Within rSCAN, hexagonal-diamond Ge [P63/mmc] (+1.5% biaxial strain in the (11-20) plane) is found to have a volume of 23.5 Å³ per atom. As measured, unstrained Ge (Fd-3m) has a volume of 22.63 Å³/atom (298 K, diffraction).